DFT results

At the PBEsol level, the yttrium gold selenide YAuSe₂ in C2/m shows a cell length a of 7.287 Å, a cell parameter along the b axis of 4.204 Å, a c of 8.071 Å, a density of 6.246 g/cm³, an avg. NN distance rNN of 2.499 Å and a lattice angle β of the conventional cell of 107.4 deg.

At the LDA level, NbPd₅Zn intermetallic in P4/mmm shows a formation energy of -0.40 eV atom⁻¹.

At the r²SCAN+SOC level, Ru₂CoAl₄ intermetallic in R-3m (uniaxial strain ∥ [11-20]: -2%) shows an average DOS within approximately ±0.2 eV of the Fermi level of 0.492 states/eV per atom.

At the r²SCAN level, the francium potassium fluoride FrK₂F₃ in P-3m1 (uniaxial strain ∥ [0001]: +2.4%) shows a cell length a of 3.940 Å, a c of 9.922 Å, a density of 4.458 g/cm³, an avg. NN distance rNN of 2.768 Å, a shortest center-to-vertex distance in the F coordination polyhedron of 2.717 Å and a longest F bond length in the first coordination shell of 3.020 Å.

According to SOGGA11-X, Sr₃S₂Te in P-3m1 (constrained to the Ba₃S₂Te lattice) has a theoretical minimum direct energy gap of 4.249 eV.

According to SCAN+rVV10, niobium diselenide in P6₃/mmc (constrained to the CuSe₂ lattice) has an average DOS within approximately ±0.2 eV of the Fermi level of 0.898 states/eV per atom.

At the PBEsol level, the strontium gallium oxide Sr₃Ga₂O₆ in I4/mmm shows a theoretical band-gap energy of 1.25 eV.

According to PET-OMAD-S (machine-learned potential), the yttrium zirconium oxide Y₃ZrO in Pm-3m has an average volume per atom of 21.9 A^3/atom.

According to optB88-vdW, AlB2-type niobium diboride in P6/mmm has an average DOS within approximately ±0.4 eV of the Fermi level of 0.368 states/eV per atom.

According to PBEsol, the niobium cobalt platinum silicide NbCoPtSi₂ in I-4m2 (remark: without LO-TO splitting) has an ω_max(Γ) of 576 cm-1.

According to AM05, Sc₃As₂Se in Immm has a theoretical band-gap energy of 0.00 eV.

At the BEEF-vdW level, the tantalum vanadium nitride Ta₂VN₃ in P6₃/mmc shows a formation energy of -0.86 eV atom⁻¹.

At the OFR2 level, Al₂AgSe₃I in Cm shows a hole effective mass (harmonic mean over directions) of 1.024 m_e.

At the evGW@r²SCAN level, sodium disulfide in P-1 shows a theoretical band-gap energy of 4.83 eV.

According to r²SCAN, GeSi₂ in P-3m1 (0.5 GPa) has a cell length a of 3.888 Å, a c of 9.517 Å, a density of 3.433 g/cm³, an avg. NN distance rNN of 2.365 Å, a shortest center-to-vertex distance in the Ge coordination polyhedron of 2.387 Å and a longest Ge bond length in the first coordination shell of 2.401 Å.

At the HSE06 level, platinum monosulfide in P4₂/m (ε_biax = +1.5% in the (001) plane, all other strains zero) (remark: without LO-TO splitting) shows an ω_max(Γ) of 435 cm-1.

According to r²SCAN+SOC, TiNb2WN4 in P3m1 has an average volume per atom of 10.4 A^3/atom.

At the MACE-MPA-0 (machine-learned potential) level, Mn2CoNi9 in P-3m1 shows a Voigt–Reuss–Hill shear modulus of 99.40 GPa, a VRH Young's modulus of 255.4 GPa, a second-order elastic constant C11 of 350.1 GPa, a second-order elastic constant C12 of 132.6 GPa, a second-order elastic constant C13 of 111.7 GPa and a second-order elastic constant C33 of 367.8 GPa.

According to HSE06, MgV2O6 in C2/m (-2.4% biaxial strain in the (010) plane) has an average volume per atom of 12.8 A^3/atom. In experiments on unstrained MgV2O6 (C2/m), the volume is 11.28 Å³/atom (diffraction).

At the r²SCAN level, WMoNi₂ intermetallic in Pm shows a cell length a of 2.594 Å, a cell parameter along the b axis of 4.209 Å, a c of 4.776 Å, a density of 12.71 g/cm³, an avg. NN distance rNN of 2.535 Å and a lattice angle β of the conventional cell of 95.76 deg.

At the N12 level, Ga₄B₂As₃Sb₃ in P3m1 (ε_biax = +1.5% in the (0001) plane, all other strains zero) (remark: without LO-TO splitting) shows an ω_max(Γ) of 625 cm-1.

At the r²SCAN level, AlGa₄P₄As in Imm2 (remark: without LO-TO splitting) shows an ω_max(Γ) of 456 cm-1.

According to r²SCAN, the hafnium selenide HfSe in P6₃/mmc has a direction-averaged Drude plasma frequency of 3.579 eV, a Drude ħω_p (ab-plane component) of 3.510 eV, an intraband plasma energy for polarisation parallel to the c axis of 3.711 eV, an orientationally averaged ρλ figure of merit of 24.99 10⁻¹⁶ Ω m², an in-plane ρ0 × λ (⊥ c) of 24.04 10⁻¹⁶ Ω m² and a c-axis resistivity–mean free path product of 27.13 10⁻¹⁶ Ω m².

According to PBEsol, MgPb2SnS4 in P2/m (+2.4% uniaxial strain along [100]) has a min. optical phonon freq. at Γ (imag. as negative) of 41.96 cm-1.